DFT results

| Formula | Symmetry | System | Method | Remark | Result | observed |
|---|---|---|---|---|---|---|
| lanthanum scandium indium oxide (LaScIn2O6) | R-3 | uniaxially strained by +0.8% along [11-20] | DFT-r2SCAN | - | static permittivity 15.5 | - |
| niobium monosulfide | P-6m2 | +2% equibiaxial strain in (10-10) | DFT-HSE06 | - | volume 15.6 Å³ per atom | unstrained NbS (P-6m2): volume 15.55 Å³/atom (diffraction) |
| In4Co intermetallic | I4/mmm | - | WC | without LO-TO splitting | top optical phonon 186 cm⁻¹ | - |
| K2BeGeCl6 | R3 | - | PET-OMat-S (machine-learned potential) | - | bulk modulus 8 GPa | - |
| Al4O4I3Br | Cm | - | HSE06+D3(BJ) | - | computed band gap 2.65 eV | - |
| magnesium nickel oxide (Mg2NiO3) | Immm | uniaxially strained by -0.5% along [100] | DFT-HSE06 | - | volume 9.2 Å³ per atom | - |
| TaVSi2As2 | P4mm | - | r²SCAN+SOC | - | computed band gap 0.00 eV | - |
| hafnium titanium nickel germanide (HfTiNi2Ge4) | P4mm | - | DFT-HSE06 | - | computed band gap 0.00 eV | - |
| Ca4Ga2Al intermetallic | R-3m | - | DFT (LDA) | - | computed band gap 0.00 eV | - |
| aluminum thiophosphate | I-4 | - | MACE-MPA-0 (machine-learned potential) | without LO-TO splitting | top optical phonon 487 cm⁻¹ | - |
| ZrTiCu4In2 intermetallic | P4/mmm | - | DFT-PBEsol | - | elastic constant C33 171.1 GPa; elastic constant C44 86.43 GPa; Poisson's ratio (Hill average) 0.319; longitudinal speed of sound in a polycrystal 4.972 km/s; transverse speed of sound in a polycrystal 2.563 km/s; elastic Debye temperature 344.1 K | - |
| AuSbO4 | C2/c | - | rVV10 | - | computed band gap 1.70 eV | - |
| Pb3Ge2Si | Imm2 | lattice parameters set to Sn3Ge2Si values | DFT-HSE06 | - | density of states within about 0.2 eV of the Fermi level 0.052 states/eV per atom | - |
| Sr2AsCl | R-3m | +3% biaxial strain in the (0001) plane | r²SCANh | - | computed smallest direct gap 2.249 eV | - |
| Pt5Au | P4/mmm | - | DFT-r2SCAN | without LO-TO splitting | top optical phonon 185 cm⁻¹ | - |
| Hf2TeSe | Imma | - | rVV10 | - | volume 24.3 Å³ per atom | - |